DFT results

monoclinic Hf2InO8Sb (space group C2/c) by r2SCAN → cell volume per atom 12 Å³ per atom
monoclinic NaNi2MnO6 (sodium nickel manganese oxide) (space group C2), neutral O vacancy defect (VO), under oxygen-rich conditions by r2SCAN+U → E_f 1.9 eV
wurtzite (2H) Al2GaInN4 layer 8 µm thick with a dopant density of 2 × 10^15 cm^-3 by Band-to-band tunnelling model with HSE06 gap and PBE momentum matrix elements → log₁₀ of the tunnelling current density Jt at the breakdown voltage -6.69 A/cm²
(111)-oriented diamond functionalized with a 2:1 mixed monolayer of hydrogen and OH by VASP (HSE06) → ionisation potential 4.53 eV, electron affinity (E_vac − EC) -0.781 eV
Br|Si2Ge2|CN with 6×10¹² electrons per cm² by r2SCAN → energy-gap Stark shift -142 meV
tetragonal GeSeV(001) surface (space group P4/nmm) by r2SCAN → WF 5.2 eV
trigonal Th10Sn7 intermetallic (space group P-31m), (10-11) slab by PBE → surface energy 1.1 J/m²
tetragonal NdNiSb (neodymium nickel antimonide) (space group P4/nmm) by r2SCAN (remark: 4f moments left out) → net spin moment 0.0 Bohr magnetons per atom
hexagonal LaYCu4H (lanthanum yttrium copper hydride) (space group P-6m2) by r2SCAN → mass density 6.71 g/cm³, atomisation energy per atom 3.92 eV per atom, total density of states (TDOS) at EF 0.567 per eV per atom
orthorhombic Ca3Si4 (calcium silicide) (space group Immm) by r2SCAN → mass density 2.47 g/cm³, energy above the convex hull of competing phases 26 meV/atom, atomisation energy per atom 4.07 eV per atom, total density of states (TDOS) at EF 0.47 per eV per atom
10^18.65 cm⁻³ Zn-doped GaAs from growth at 400 °C and anion share 0.5 by VASP (PBEsol with hybrid band edges) → log₁₀(p/cm⁻³) 18.65, log₁₀ of the concentration of compensating charges in cm⁻³ 14.77, log₁₀ of the solute saturation concentration in cm⁻³ 18.75, dopant supersaturation -0.0278 eV
monoclinic MnV2O7 (manganese vanadium oxide) (space group C2), neutral O vacancy defect (Va_{O}), under oxygen-rich conditions by r2SCAN+U → E_f 2.3 eV
orthorhombic Zr3Al3Si4 (zirconium aluminum silicide) (space group Cmmm) by r2SCAN → ΔEf -0.6 eV per atom
orthorhombic BiCdClO2 (space group Cmcm) by r2SCAN+rVV10 → separation ΔE between the top valence band and the next lower band at the hole band edge 0.28 eV, smallest splitting between the lowest and next conduction bands near the conduction band minimum 1.02 eV, closest approach in energy of the top valence band to the next lower band around the VBM 0.21 eV
monoclinic ordered In0.25Al0.75N (space group Pm) by r2SCAN → calculated band gap Eg 2.6 eV
TiPd2Al7 (space group I4/mmm) by r2SCAN → net spin moment 0.0 Bohr magnetons per atom
rhombohedral Al2CLi2O2 (space group R-3m) by r2SCAN → mass density 2.67 g/cm³, energy above the convex hull of competing phases 88 meV/atom, atomisation energy per atom 5.08 eV per atom
zirconium in a silica zeolite of FER topology with 0 germanium atoms by our DFT code (PBE-D4) → magnitude of the CH3CN adsorption energy 111 kJ mol⁻¹, mass density 1.84 g/cm³, Df 4.2 Å
CuGaSe2 doped to 10^18.5 cm⁻³ with lithium, grown at 350 °C in 10^−2 bar of hydrogen with anion and copper shares of 1 and 0.76 respectively, and subsequently annealed at 350 °C by our DFT code (r2SCAN) → acceptor ionization energy 0.0408 eV, log₁₀ of the concentration of compensating charges in cm⁻³ 17.3
monoclinic Ge2LaPt2 (space group P2_1/c) by r2SCAN → net spin moment 0.0 Bohr magnetons per atom
tetragonal ZrGa intermetallic (space group I4_1/amd), (110) slab by r2SCAN → WF 4.4 eV
cubic Laves phase Ir2Sr(111) surface, same orientation, cut at a different position by r2SCAN → surface energy 1.4 J/m²
WC/2.2 nm HfO2/0.75 nm SiO2 gate stack whose O layer contains 1 C and 2 N by drift-diffusion with the PBEsol/HSE06 barrier → VGS(th) 0.182 V, sheet carrier concentration in the channel 7.13 10¹²/cm²
cubic LiPtGa2 intermetallic (space group Fm-3m) by PBE → cell volume per atom 15 Å³ per atom [measured: volume = 13.87 Å³/atom (diffraction)]